## Ag1 Cl6 Rb1 Rh1 (space group P312)
DFT-HSE06 results
calculated Eg: 0.62 eV

## tetragonal AgTaO3
GW (G0W0 from r²SCAN) results
calculated Eg: 3.61 eV

## Ag1 Cl8 Cu2 Rb3 (space group P-3m1)
DFT-HSE06 results
calculated Eg: 1.03 eV

## LaGaIrO6 (space group P-31c)
DFT-r2SCAN results
calculated Eg: 0.63 eV

## tetragonal double perovskite Sr2ZnWO6
GW (G0W0 from r²SCAN) results
calculated Eg: 5.07 eV

## Al1 Cu4 Ga3 Se8 (space group P1)
GW (G0W0 from r²SCAN) results
calculated Eg: 1.59 eV

## CuAu-ordered CuAlS2
GW (G0W0 from r²SCAN) results
calculated Eg: 2.98 eV
expt.: CuAlS2 (I-42d): band gap 3.4 eV

## Cl1 O4 Rb2 (space group P42/mnm)
DFT-HSE06 results
calculated Eg: 0.16 eV

## Ca5 P1 Sb2 (space group Pnma)
DFT-HSE06 results
calculated Eg: 0.81 eV

## Am6 O12 Zr1 (space group R-3)
DFT-HSE06 results
calculated Eg: 0.22 eV

## Al2 O5 V1 (space group Cmcm)
GW (G0W0 from r²SCAN) results
calculated Eg: 1.11 eV

## Ca5 P3 (space group I4/mcm)
DFT-HSE06 results
calculated Eg: 0.94 eV

## Ag5SbS4 (space group Cmc21), on the r2SCAN structure
G0W0 from HSE06 results
calculated Eg: 1.86 eV
expt.: band gap 1.6 eV (stephanite)

## Ba1 Cu1 F1 Te1 (space group P4/nmm), single point on the r2SCAN geometry
G0W0 from r²SCAN, plus r²SCAN's shift by spin-orbit coupling results
calculated Eg: 2.06 eV
expt.: band gap 2.3 eV

## Mn4 O8 Tl1 (space group C2/m)
DFT-HSE06 results
calculated Eg: 0.40 eV

## LaScO2S (space group P4mm)
GW (G0W0 from r²SCAN) results
calculated Eg: 4.99 eV

## Cu1 Li4 Pu3 S8 (space group R-3m)
DFT-HSE06 results
calculated Eg: 0.23 eV

## CuGa0.75Fe0.25S2 (space group I-42d), random alloy
DFT-HSE06 results
calculated Eg: 1.60 eV

## Cs1 Cu1 S6 (space group P-1), r2SCAN+rVV10 optimized structure
G0W0 from r²SCAN results
calculated Eg: 2.20 eV
expt.: band gap 2.2 eV

## Ba3YPd2O9 (space group P63/mmc)
DFT-HSE06 results
calculated Eg: 0.23 eV

## Ba1 Cu2 Se2 (space group I4/mmm)
GW (G0W0 from r²SCAN) results
calculated Eg: 1.40 eV
expt.: Ba1 Cu2 Se2 (Pnma): band gap 1.8 eV (powder, 295 K, diffuse reflectance)

## Co1 Pa1 S3 Tl1 (space group Cmcm)
DFT-HSE06 results
calculated Eg: 1.24 eV

## Ge1 Ru2 Ti1 (space group Fm-3m)
GW (G0W0 from HSE06) results
calculated Eg: 0.33 eV

## I1 La1 O1 (space group P4/nmm)
GW (G0W0 from r²SCAN) results
calculated Eg: 5.56 eV
expt.: band gap 4.82 eV (powder, diffuse reflectance)

## Cu3 P1 S1 Se3 (space group Cm)
GW (G0W0 from r²SCAN) results
calculated Eg: 1.02 eV

## As1 O6 Rh2 (space group Pnnm)
DFT-HSE06 results
calculated Eg: 0.30 eV

## Ag4 F2 Se1 (space group Fdd2)
GW (G0W0 from HSE06) results
calculated Eg: 0.87 eV

## CoPdTe6 (space group P-1)
DFT-r2SCAN results
calculated Eg: 0.00 eV

## marcasite-type RuSb2 (space group Pnnm), single point on the r2SCAN geometry
G0W0 from r²SCAN, plus r²SCAN's shift by spin-orbit coupling results
calculated Eg: 0.41 eV
expt.: band gap 0.33 eV (electrical transport)

## Cr1 La1 N3 (space group C2/c)
GW (G0W0 from r²SCAN) results
calculated Eg: 2.12 eV

## Rb8I4Br3 (space group C2/m)
DFT-HSE06 results
calculated Eg: 0.61 eV

## Ti3O5(OH)2 (space group C2/m), on the r2SCAN+rVV10 structure
evGW0 results
calculated Eg: 5.53 eV
expt.: Ti3O5(OH)2 (layered trititanate, C2/m): band gap 3.65 eV (nanostructure, UV-vis diffuse reflectance)